compound	symmetry	theory	remark	ΔEf [eV per atom]	measured
ZrMn2 Laves phase	-	DFT (LDA)	doubtful	-0.23	formation enthalpy = -66.6 kJ/mol (high-temperature drop calorimetry)
HfMoN2	P-3m1, no. 164	DFT-r2SCAN	-	-1.01	-